C4 N4 Ti3 V2 Zr3 (P2/m, no. 10)
functional: revTPSS
remark: doubtful: it includes the strain energy of another functional's geometry
formation energy from the elements: -1.3 eV per atom

S4 Se2 Zr3, freestanding sheet
functional: r2SCAN
electron affinity χ: 5.2 eV

β-lithium gallate
functional: PBEsol
mean atomic volume: 11 Å^3/atom
measured: volume = 10.75 Å³/atom (diffraction)

(110)-oriented bronze-phase titanium dioxide surface, 10.7 Å film
functional: PBE
mean nearest-neighbour distance: 1.831 angstrom
slab thickness between the outermost nuclei: 9.843 angstrom
minimum interatomic distance: 1.760 angstrom

HfZrGe4Si2O16 (C2/m)
functional: SevenNet-l3i5 (machine-learned potential)
bulk modulus K: 223 GPa

LaPt5 (P6/mmm), Sr substituting for La, 1 in 6
functional: r2SCAN
density of states N(E) averaged over approximately EF ± 0.4 eV: 0.591 states/eV per atom

Be2Cu (Fd-3m)
functional: r2SCAN
density of states N(E) averaged over approximately EF ± 0.4 eV: 0.152 states/eV per atom

(100)-oriented calcium diazenide surface (I4/mmm, no. 139), 9.0 Å film
functional: PBEsol
remark: doubtful: it includes the strain energy of another functional's geometry
surface formation energy: 0.7 J/m^2

(10-10)-oriented wurtzite magnesium telluride surface, 16.0 Å film
functional: PET-OMAD-S (machine-learned potential)
surface formation energy: 0.3 J/m^2

HfN (P63/mmc), (10-10) surface, 10.8 Å film
functional: vdW-DF-C09
calculated Eg: 0.0 eV
measured: bulk HfN (Fm-3m): band gap = 0 eV (a metal, no gap)

Li3AgPCl (R3m), (11-20) surface, 3.5 Å film
functional: WC
ionization potential: 3.3 eV

tetragonal calcium titanate perovskite
functional: MACE-MPA-0 (machine-learned potential)
formation energy from the elements: -3.3 eV per atom
measured: CaTiO3 (Pnma): formation enthalpy = -1658.5 kJ/mol (298 K)

Ca1 Ge1 Mg1 (F-43m, no. 216)
functional: r2SCAN
mean atomic volume: 26 Å^3/atom

O1 Zr3 (P6322, no. 182), S atom occupying an O lattice site, 1 in 6
functional: WC
density of states N(E) averaged over approximately EF ± 0.4 eV: 0.692 states/eV per atom

Ge1 O8 Si1 Sn2 (Pmmm, no. 47)
functional: PBEsol+D3(BJ)
electron effective mass: 0.19 m0

arsenic triselenide (C2/m, no. 12)
functional: PBE+D3(BJ)
mean atomic volume: 23 Å^3/atom
measured: volume = 23.13 Å³/atom (diffraction)

wurtzite CdS (P63mc), (10-10) surface, 7.1 Å film
functional: PBEsol
calculated Eg: 1.6 eV
measured: bulk CdS (P63mc): band gap = 2.4 eV (bulk)

Ge1 Si4 (R3m, no. 160), neutral interstitial Si, 30-atom cell
functional: PBEsol
greatest distance moved by any host atom: 0.210 angstrom

VNbC2 (R-3m)
functional: PW91+U
density of states N(E) averaged over approximately EF ± 0.4 eV: 0.457 states/eV per atom

CaPdBr6 (R-3), Ag substituting for Pd, 1 in 4
functional: r2SCAN
M_tot per cell: 1.02 μ_B
maximum site-projected spin moment: 0.248 μ_B

Hf3SSe3Te2 (Cm)
functional: PBE+D3(BJ)
mean atomic volume: 25 Å^3/atom

Ti3CN2 (Immm), neutral N-on-C antisite, 30-atom cell
functional: PBEsol
average outward breathing displacement of the defect's nearest neighbours: 0.010 angstrom
greatest distance moved by any host atom: 0.019 angstrom

(10-10)-oriented Au2 Cu1 Sn3 surface (P-3m1, no. 164), 7.4 Å film
functional: PBEsol
density of states N(E) averaged over approximately EF ± 0.2 eV: 0.557 states/eV per atom

1T-tin disulfide, freestanding sheet, 5 layers
functional: PBE+D3(BJ)
mh* (harmonic average over directions): 1.933 m0